Crystal, Space group, System, Theory, Volume [Å³ per atom], experiment
marcasite-type RuP2, -, +3% axial strain in the [100] direction, r2SCAN meta-GGA, 14.8, unstrained RuP2 (Pnnm): volume 14.42 Å³/atom (diffraction)
hexagonal NbWSe4, "P-6m2, no. 187", -, GFN1-xTB (tight binding), 18.3, -